VReN4H4 (Pmma) / r²SCAN+rVV10 / formation energy -0.56 eV per atom
AlCdAgTe3 (C222_1) / r²SCAN / theoretical least direct gap 1.43 eV
Hg6Cu7 (I-43m) / r²SCAN / formation energy 0.16 eV per atom
CrGe2 (I4/mmm) / r²SCAN / shear modulus 62 GPa / Young's modulus 139 GPa
phenakite (beryllium silicate) / r²SCAN, at 300 K with vibrations / volume at 300 K with vibrations by r2SCAN 8.91 Å³ per atom; vs experiment: volume = 8.85 Å³/atom (diffraction)
CrNdS3 (P2_1/c) / r²SCAN (remark: 4f levels left out) / theoretical band gap 1.42 eV
Al4Hf2C5 (R-3m) / r²SCAN+D4 / density 6.76 g/cm³ / energy above competing phases 20 meV/atom / states at Fermi level 0.16 per eV per atom
AlLi2BS4 (I-4) / r²SCAN / theoretical least direct gap 3.50 eV
In4LaTlI4Br4 (I-4) / r²SCAN / formation energy -1.05 eV per atom
SnTa2O6 (C2/c) / r²SCAN / volume 13.0 Å³ per atom; vs experiment: SnTa2O6 (Cc): volume = 12.85 Å³/atom (diffraction)
Au3Mg2LaCaTe2 (P4/nmm) / r²SCAN / volume 26.0 Å³ per atom
HgAg2GeTe2S2 (C2) / r²SCAN+rVV10 / bulk modulus 42 GPa
Au4LiNa (F-43m) / r²SCAN, from the optical spectrum / plasma energy of the free electrons 5.92 eV
Si12BC11 (P3m1) / r²SCAN / magnetic moment 0.00 μB per atom
SnCoSc (P-62m) / r²SCAN / volume 17.5 Å³ per atom
Ca2Mg6SnN6 (R-3) / r²SCAN / volume 13.5 Å³ per atom
AlGaNiLi (F-43m), spin-orbit: if heavy / phonons alone in r²SCAN, at 300 K / phonon-limited resistivity at 300 K 5.84 μΩ cm / mean free path of electrons at 300 K in r2SCAN, with any correction for spin-orbit coupling 17.9 nm
CaUF6 (P31m) / r²SCAN+U / bulk modulus 95 GPa
MgMnB4 (Pbam) / r²SCAN / volume 8.7 Å³ per atom
ScCoGe (P-62m), double counting: fixed, bands: r2scan, kelvin: 600 / r²SCAN+DMFT at 600 K with a fixed double counting / resistivity's change with a tenth of the assumed scattering rate 74 %
lithium metavanadate (LiVO3) (R-3) / HSE06 / theoretical band gap 4.08 eV; vs experiment: LiVO3 (C2/c): band gap = 3.1 eV (powder, 295 K, diffuse reflectance)
SrGa2N2 (R-3m) / HSE06 with spin-orbit coupling where it matters, at 300 K / density-of-states mass of the holes in HSE06 0.55 mₑ
YB3O6 (R3), temperature: 300 / r²SCAN / lattice thermal conductivity in its best direction at 300 K by the Boltzmann equation in r2SCAN 8.68 W/(m K) / mean lattice thermal conductivity with one isotope of each element at 300 K by the Boltzmann equation in r2SCAN 8.42 W/(m K) / share of the heat-carrying phonons' scattering that is by four-phonon collisions at 300 K by the Boltzmann equation in r2SCAN 6.0 % / free path beyond which half of the heat is carried at 300 K by the Boltzmann equation in r2SCAN 19.9 nm / lattice thermal conductivity along a at 300 K by the Boltzmann equation in r2SCAN 8.12 W/(m K) / lattice thermal conductivity along b at 300 K by the Boltzmann equation in r2SCAN 8.12 W/(m K)
(110)-oriented ZrHf2ScN4 surface (P4/mmm) / r²SCAN / surface energy 1.61 J/m²